Fe2Te3O12 [P21/c]
functional: r²SCAN
remark: not the ground state
magnetic moment: 0.59 μB per atom

MnVCl4I2 [C2/m]
functional: rVV10
remark: without LO-TO splitting
highest zone-center phonon: 328 cm⁻¹

HfTiCoIn [P4mm], under uniaxial strain of +2% in the [110] direction
functional: GGA-PBEsol
density of states within about 0.2 eV of the Fermi level: 1.199 states/eV per atom
mean Fermi velocity: 2.131 10⁵ m/s
largest spin moment on one atom: 0.000 μB
energy relative to the unstrained cell: 0.423 meV/atom
uniaxial stress, positive in tension: 1.036 GPa

RuF2Cl2 [Cmmm]
functional: r²SCAN+rVV10
remark: not the ground state
computed band gap: 0.97 eV

cubic perovskite SrSiO3, (001) biaxial strain, ε = -1.5%
functional: rSCAN
electron effective mass: 0.34 electron masses

SrAuP [I-4m2]
functional: HISS
volume: 23.2 Å³ per atom

GeGaBiSe [P3m1]
functional: r²SCAN+D3(BJ)
bulk modulus: 32 GPa

A15 V3Ir [Pm-3n], (110) biaxial strain, ε = -1.2%
functional: GGA-PBEsol
volume: 13.1 Å³ per atom
observed: unstrained V3Ir (Pm-3n): volume = 13.70 Å³/atom (diffraction)

MnCo2PdNi4 [P-4m2]
functional: LDA
magnetic moment: 1.01 μB per atom

HfTi3CN2 [P1], ε = -2.4% along [100], all other strain components zero
functional: GGA-PBEsol
computed band gap: 0.00 eV

BaNiO2 [Cmcm]
functional: HSE
longest distance from Ni to its first shell of neighbours: 1.878 Å

Ga2S2Te [I41md], -3% biaxial strain parallel to (110), zero out-of-plane strain
functional: HSE
mean distance to the nearest neighbour: 2.328 Å
shortest distance from Ga to its first shell of neighbours: 2.273 Å
longest distance from Ga to its first shell of neighbours: 2.549 Å

TiMn2S6 [P-3m1]
functional: LDA
density of states within about 0.2 eV of the Fermi level: 0.441 states/eV per atom
spin polarisation near the Fermi level: -25.88 %
largest spin moment on one atom: 2.658 μB
magnetocrystalline anisotropy (positive for an easy axis): -0.023 meV/atom
magnetocrystalline anisotropy per volume (positive for an easy axis): -0.212 MJ/m³
orbital moment of the most magnetic element: 0.004 μB

LuYO4 [Cm]
functional: MACE-MPA-0 (machine-learned potential)
shear modulus (Hill average): 59.77 GPa
Young's modulus (Hill average): 159.4 GPa
Poisson's ratio (Hill average): 0.334
longitudinal speed of sound in a polycrystal: 5.795 km/s
transverse speed of sound in a polycrystal: 2.897 km/s
elastic Debye temperature: 414.3 K

Np2Te5 [P42/nmc], under uniaxial strain of +0.5% in the [110] direction
functional: GGA-PBEsol
remark: doubtful: the k-mesh, or the interpolation on it, may be too coarse
largest spin moment on one atom: 3.441 μB

Ta2NbTe4 [Pm]
functional: r²SCAN
formation energy: -0.42 eV per atom

ScGa3Al3N7 [Cm]
functional: MACE-MPA-0 (machine-learned potential)
remark: without LO-TO splitting
highest zone-center phonon: 761 cm⁻¹

C23H12F3NO6S4 [P-1]
functional: RS-DDH
computed band gap: 2.66 eV

Ca8Bi3AsO2 [Amm2]
functional: GGA-PBEsol
computed band gap: 0.88 eV

Sr4PbS5 [I4/mmm]
functional: SevenNet-l3i5 (machine-learned potential)
elastic constant C44: 19.60 GPa
Poisson's ratio (Hill average): 0.273
longitudinal speed of sound in a polycrystal: 4.441 km/s
transverse speed of sound in a polycrystal: 2.481 km/s
elastic Debye temperature: 271.6 K

Ba4BiI5 [Immm]
functional: TASK
computed smallest direct gap: 2.545 eV

UWB4 [Cmmm], (001) biaxial strain, ε = +2%
functional: r²SCAN
computed band gap: 0.00 eV

CGe13Si2 [P3m1]
functional: HSE
remark: doubtful: it includes the strain energy of another functional's geometry
formation energy: 0.21 eV per atom

Sn2HgSeTe2 [I4/mmm]
functional: r²SCAN
density of states within about 0.2 eV of the Fermi level: 0.222 states/eV per atom

Mo2Pt2Se5Te3 [P3m1]
functional: PBEsol+DMFT
largest lasting moment of a d shell in the paramagnet: 1.391 μB
largest instantaneous moment of a d shell: 2.268 μB
mass enhancement of the quasiparticles: 1.997

Ag2InGaO4 [P-3m1]
functional: SevenNet-0 (machine-learned potential)
formation energy: -1.13 eV per atom

NiAgCu5 [R3m], +2% biaxial strain parallel to (0001), zero out-of-plane strain
functional: GGA-PBEsol
computed band gap: 0.00 eV

alpha-Fe, under uniaxial strain of -1.6% in the [111] direction
functional: EAM (force field)
volume: 11.5 Å³ per atom
observed: unstrained Fe (Im-3m): volume = 11.78 Å³/atom (298 K, diffraction)

Ni2CoAl3 [P4/mmm]
functional: r²SCAN
density of states within about 0.2 eV of the Fermi level: 0.441 states/eV per atom
shear modulus (Hill average): 97.57 GPa
Young's modulus (Hill average): 249.4 GPa
elastic constant C11: 280.2 GPa
elastic constant C12: 122.5 GPa
elastic constant C13: 159.3 GPa

Cr4FeIr4 [Imm2]
functional: r²SCAN
formation energy: 0.15 eV per atom

Ag3AsO4 [R3c], under uniaxial strain of +0.5% in the [11-20] direction
functional: r²SCAN
volume: 14.5 Å³ per atom
observed: unstrained Ag3AsO4 (P-43n): volume = 14.31 Å³/atom (diffraction)

Zr3Pt2Si4 [C2/m], (010) biaxial strain, ε = +1.5%
functional: revTPSS
density of states within about 0.2 eV of the Fermi level: 0.303 states/eV per atom
energy relative to the unstrained cell: 5.433 meV/atom
mean in-plane stress, positive in tension: 3.386 GPa